Calculated properties

Task: estimate the MS1 result for a neutral Sn-on-In antisite (next to 1 In, 6 Ni and 2 Sn) in Ni2InSn (Pmm2) (24-atom cell, from the pure elements) (remark: doubtful: it includes the strain energy of another functional's geometry).
Answer: E_form -0.1 eV

Task: estimate the DFT-HSE06 result for a Te-on-Sb substitution (TeSb) in Ga₃PAsSb (P2₁) (1 out of 8).
Answer: calculated widest band gap in the vicinity of the Fermi level 0.965 eV and calculated electronic gap between occupied and empty levels 0.000 eV

Q: What does r2SCAN+rVV10 give for a neutral missing Cd atom (VCd) (site 1 of 4) in ordered Cd₀.₆₂₅Hg₀.₃₇₅Te (P-4) (relative to the pure elements, supercell of 32 atoms)?
A: The E_form is 2.4 eV.

Task: estimate the DFT-r2SCAN result for a (001) slab of LiO (dilithium peroxide) (Pnma) (film thickness 12.3 Å).
Answer: γ_surf 1.0 J/m²

Task: estimate the DFT-r2SCAN result for the (11-20) RuAgCu₂ surface (P3m1) (film thickness 4.0 Å).
Answer: mean density of states in a window of roughly ±0.2 eV centred on EF 0.487 states/eV per atom, spin polarization P close to the Fermi level -5.96 % and maximum site-projected spin moment 1.374 μ_B

In experiments on CsFe2Sb2 (I4/mmm), the volume is 24.62 Å³/atom (diffraction).
Task: estimate the PET-OMat-S (machine-learned potential) result for CsFe₂Sb₂ (I4/mmm) (remark: doubtful: the cells may differ in a second way, such as a distortion that only some of them made, so their differences needn't come from the stated change).
Answer: average volume per atom 26 A^3/atom

Q: What does DFT-r2SCAN give for an Au-on-Cu substitution (AuCu) in stannite copper cadmium tin selenide (I-42m) (1 out of 10)?
A: The calculated electronic gap between occupied and empty levels is 0.000 eV.

Task: estimate the DFT-PBEsol result for a (001) slab of PtCu₄ (~7 Å thick, outermost Cu replaced by Fe).
Answer: magnetic moment per atom 1.3 μB/atom

Q: What does PET-MAD-S 1.6 (machine-learned potential) give for a neutral Zn vacancy (5-fold site) in Sr2Pd4Zn3In (P-4m2) (30-atom cell, from the pure elements)?
A: The E_form is 1.3 eV.

Q: What does DFT-PBEsol give for a neutral missing Sn atom (VSn) (next to 6 Ca and 3 Sr) in SrCaSn (P31m) (relative to the pure elements, supercell of 27 atoms) (remark: doubtful)?
A: The E_form is 3.3 eV.

Task: estimate the DFT-r2SCAN result for the (001) surface of Ti5MoMn6 (Immm) (18.7 Å film) (remark: doubtful).
Answer: workfunction 4.5 eV

Q: What does DFT-HSE06 give for a Li-on-Ag substitution (LiAg) in PtAgCu₈Al₂ (P1) (1 out of 4)?
A: The energy of substitution is -0.6 eV.